Compound & Space group & Case & Method & Remark & Theoretical min. direct gap [eV] & lab value \\
\hline
AlB5As6 & Amm2 & - & PBE+D3 & doubtful: the gap is so narrow that the bands may be crossed or inverted & 0.254 & - \\
SiGe3 & P-4m2 & +3.6% biaxial strain in the (001) plane, other dimensions held & GFN1-xTB (tight binding) & doubtful: the gap is so narrow that the bands may be crossed or inverted & 0.106 & - \\
Al4Ga2SbAs5 & P3m1, #156 & - & GGA-PBEsol & doubtful: the gap is so narrow that the bands may be crossed or inverted & 0.019 & - \\
wurtzite SiGe & - & at 2 GPa & PBE0@PBE & - & 1.738 & - \\
cubic PbTiO3 & Pm-3m & - & PW91 & - & 1.644 & - \\
SnCs2Br3I3 & Fmm2, #42 & +0.75% biaxial strain in the (001) plane & HSE & - & 1.421 & unstrained SnCs2Br3I3 (cubic, Fm-3m): band gap 1.43 eV \\
cubic Ag2O & Pn-3m & +1.2% shear strain between [001] and [110] & GGA-PBEsol & doubtful: the gap is so narrow that the bands may be crossed or inverted & 0.016 & unstrained Ag2O (Pn-3m): band gap 1.4 eV (direct, approximate) \\
wurtzite AlN & P63mc & +2% biaxial strain in the (0001) plane & HSE & - & 4.954 & unstrained AlN (hexagonal, P63mc): band gap 6.0 eV \\
SrTi2SnO6 & R32 & - & r²SCAN & - & 1.555 & - \\
SnSiO4 & F-43m, #216 & - & HSE03 & - & 4.540 & - \\
wurtzite InN & - & - & HSE & - & 0.537 & band gap 0.7 eV (photoluminescence) \\
AsSb3STe2Se3 & Cm & - & PBE+D3(BJ) & - & 0.350 & - \\